First-principles data

Task: estimate the AMSET without the carriers' screening of phonons (r²SCAN's bands fitted to HSE06's, with spin-orbit coupling) result for CdGa₄Sb₄Se (R3m).
Answer: Seebeck coefficient calculated with AMSET at 600 K and an electron concentration of 10¹⁹ cm⁻³ -184 μV/K and intrinsic electron–polar-phonon scattering rate at 600 K 12.1 per ps

Task: estimate the r²SCAN with the coupling to phonons result for ScV₂MoC₃H (R3m) (spin-orbit: if heavy).
Answer: Sommerfeld coefficient γ (r2SCAN, SOC-corrected where applicable) 18.24 mJ/(mol K²)

Q: What does r²SCAN+rVV10 give for MgNb₂O₄ (Pnnm)?
A: The net magnetization is 0.00 Bohr magnetons per atom.

Q: What does r²SCAN+rVV10 give for GaAs₅ (Pna2₁)?
A: The K0 is 31 GPa.

Task: estimate the HSE06 result for In7Ir9S24 (C2/m).
Answer: calculated band gap 1.13 eV

Task: estimate the r2SCAN result for BaY₂ZrTe₆ (P-31m).
Answer: calculated Kane energy parameter of the lowest vertical band-to-band transition 0.53 eV

Q: What does r2SCAN give for calcium magnesium nitride (P-3m1)?
A: The V/N is 13.0 Å3/atom.

As measured, BN (P63/mmc) has a density of 2.25 g/cm³ (layered, graphite-like) and a cohesive energy of 6.6 eV per atom (hexagonal).
Q: What does r²SCAN+rVV10 give for h-boron nitride?
A: The calculated density is 2.33 g/cm3, the decomposition energy (negative if stable) is -1229 meV atom⁻¹ and the cohesive energy is 6.96 eV per atom.

Task: estimate the r2SCAN result for LiGaTi₂O₆ (R3).
Answer: formation enthalpy -2.86 eV per atom

Task: estimate the r²SCAN+rVV10 result for Sc₃TiRh₄AsTe₃ (Pm).
Answer: calculated density 8.14 g/cm3, decomposition energy (negative if stable) 205 meV atom⁻¹, cohesive energy 5.21 eV per atom and electronic DOS g(EF) 0.06 per eV per atom

Task: estimate the r²SCAN+rVV10 result for Tl₂LaSbS₄ (P1) (no spin).
Answer: calculated density 6.33 g/cm3 and cohesive energy 4.01 eV per atom

Task: estimate the r²SCAN+U result for Ba₁₀HgPtV₆O₂₄ (P-6).
Answer: net magnetization 0.00 Bohr magnetons per atom

Q: What does r2SCAN give for Tl₂CuZnScTe₄ (R3m) (temperature: 300)?
A: The phonon thermal conductivity along the c axis at 300 K from r2SCAN Boltzmann transport calculations is 0.35 W m-1 K-1.

Task: estimate the strained cells' levels (r²SCAN, without spin-orbit coupling) result for CuHg₂AlTe₄ (I-42m) (temperature: 600, bands: hse06, carriers: electrons, doping: 19).
Answer: deformation potential Ξ of the conduction band 6.0 eV

Task: estimate the r2SCAN result for Ga7Ti2V7O32 (P1).
Answer: modulus of rigidity 82 GPa and tensile modulus 211 GPa

Task: estimate the r²SCAN+rVV10 result for VTcN₄H₄ (Pmma).
Answer: K0 84 GPa

As measured, Nb2O5 (C2/m) has a volume of 14.64 Å³/atom (diffraction).
Task: estimate the r2SCAN result for R-niobium pentoxide.
Answer: V/N 14.0 Å3/atom

Task: estimate the r2SCAN result for the (110) surface of V3W6Mo2 (C2/m).
Answer: specific surface energy 3.46 J/m²

Task: estimate the r2SCAN result for Cs₃Bi₂V₃O₁₂ (P6₃).
Answer: modulus of rigidity 14 GPa and tensile modulus 34 GPa

Q: What does r2SCAN give for a (211) slab of Ni₂NbAl (Fm-3m) (no spin)?
A: The vacuum work function is 4.12 eV.

Q: What does r2SCAN give for the (01-12) surface of ZnHfN2 (R-3m)?
A: The ionization energy is 4.85 eV.

Task: estimate the r2SCAN result for NdZn2Si2 (I4/mmm).
Answer: modulus of rigidity 33 GPa and tensile modulus 88 GPa

Task: estimate the HSE06 result for TmY₇Ac₈O₂₄ (P-1) (remark: 4f levels left out).
Answer: calculated band-gap energy (incl. SOC) 5.80 eV

Q: What does HSEsol give for LaAl₃SiC₄ (Cm)?
A: The formation enthalpy is -0.29 eV per atom.

Q: What does r2SCAN give for La₂Hf₂O₅S₂ (I4/mmm)?
A: The calculated density is 6.62 g/cm3, the decomposition energy (negative if stable) is -11 meV atom⁻¹ and the cohesive energy is 7.15 eV per atom.

Task: estimate the r2SCAN result for Ta2Si4O13 (P321).
Answer: formation enthalpy -2.95 eV per atom

Task: estimate the PBEsol result for tetratin triphosphide (R-3m).
Answer: formation enthalpy -0.07 eV per atom

Q: What does r2SCAN give for Ba2Ge (P-62m)?
A: The K0 is 25 GPa.

Measurements on CuB2O4 (I-42d) find a volume of 8.90 Å³/atom (diffraction).
Q: What does r²SCAN, at 300 K with vibrations give for santarosaite (copper metaborate)?
A: The phonon-corrected volume V at 300 K from the r2SCAN meta-GGA is 8.94 Å3/atom.

Q: What does r2SCAN give for Re₄Co₃Ru (P-6m2)?
A: The V/N is 13.2 Å3/atom.

Q: What does HSE06 give for Pt₂VO₆ (C2/m) (temperature: 300) (remark: without scattering by spins, k-mesh untested)?
A: The lattice thermal conductivity along the most conductive direction at 300 K from the Boltzmann transport equation with HSE06 is 97.34 W m-1 K-1, the κL,avg (300 K, isotopically pure, BTE, HSE06) is 53.36 W m-1 K-1, the BTE-calculated a-axis lattice thermal conductivity κL at T = 300 K at the HSE06 level is 37.74 W m-1 K-1, the lattice contribution to the thermal conductivity along b at 300 K (Boltzmann transport, HSE06 hybrid functional) is 97.34 W m-1 K-1 and the κL along c at 300 K (HSE06, phonon BTE) is 24.27 W m-1 K-1.

Task: estimate the r2SCAN result for NH4WO3 (P-4m2).
Answer: net magnetization 0.00 Bohr magnetons per atom